DFT results

According to r2SCAN meta-GGA, GaZnNi$_3$MnBaGeAs (P4/nmm, No. 129) has a bulk modulus K of 76 GPa.
According to r2SCAN meta-GGA, Ba$_2$Sr$_3$B$_3$O$_9$Cl (C222$_1$, No. 20) has a bulk modulus K of 72 GPa.
At the r²SCAN+rVV10 level, KLi2(OH)3 (P21/m) shows a bulk modulus K of 39 GPa.
According to r2SCAN meta-GGA, the Nb-Mn-Ru compound Nb$_{12}$Mn$_3$Ru (Pm$\bar{3}$m, No. 221) has a bulk modulus K of 147 GPa.
According to r2SCAN meta-GGA, the Ni-Pt compound Ni$_2$Pt$_3$ (C2/m, No. 12) has a bulk modulus K of 236 GPa.
According to r2SCAN meta-GGA, ZrMoN2 (P63/mmc) has a bulk modulus K of 289 GPa.
According to r²SCAN+D4, the vanadium selenide VSe$_2$ (Pa$\bar{3}$, No. 205) has a bulk modulus K of 80 GPa. As measured, VSe2 (1T trigonal, P-3m1) has a bulk modulus of 46.5 GPa (300 K, high-pressure powder x-ray diffraction).
At the r2SCAN meta-GGA level, Pd6Sn2Ge (Pnma) shows a bulk modulus K of 143 GPa.
According to r2SCAN meta-GGA, NbTa$_4$Ti$_5$Cu$_5$O$_{25}$ (P2$_1$, No. 4) has a bulk modulus K of 76 GPa.
At the r2SCAN meta-GGA level, the manganese indium oxide MnInO$_3$ (R3m, No. 160) shows a bulk modulus K of 190 GPa.
At the r2SCAN meta-GGA level, the manganese thorium nitride MnTh$_2$N$_3$ (Immm, No. 71) shows a bulk modulus K of 202 GPa.
According to r²SCAN+U, brownmillerite Fe$_2$Sr$_2$O$_5$ (Pbcm, No. 57) has a bulk modulus K of 128 GPa.